{"compound": "Ba-Ag-Zn compound BaAg₅Zn₂", "space_group": "Immm, orthorhombic", "method": "PET-OMAD-S (machine-learned potential)", "V/N [Å3/atom]": 20.2}
{"compound": "CsNa2Li3Bi2", "space_group": "P3m1", "method": "GGA-PBEsol", "V/N [Å3/atom]": 31.7}
{"compound": "USb", "space_group": "Fm-3m", "method": "DFT-LDA", "V/N [Å3/atom]": 27.6, "measured": "volume = 29.66 Å³/atom (diffraction)"}
{"compound": "SbIn₃S₆", "space_group": "P2₁/m, monoclinic", "method": "r²SCAN", "V/N [Å3/atom]": 24.0}
{"compound": "Sr-Mg-Ag compound SrMg₂Ag", "space_group": "Cmcm, orthorhombic", "method": "r²SCAN", "V/N [Å3/atom]": 27.0}
{"compound": "Ba2MgCd", "space_group": "P4/mmm", "method": "BEEF-vdW", "V/N [Å3/atom]": 40.3}
{"compound": "Pd-Au-Al compound Pd₅AuAl₆", "space_group": "P2/m, monoclinic", "method": "PET-OMAD-S (machine-learned potential)", "V/N [Å3/atom]": 14.4}
{"compound": "Au-In-Sn compound AuInSn", "space_group": "F4̄3m, cubic", "method": "PET-OMat-S (machine-learned potential)", "V/N [Å3/atom]": 25.6}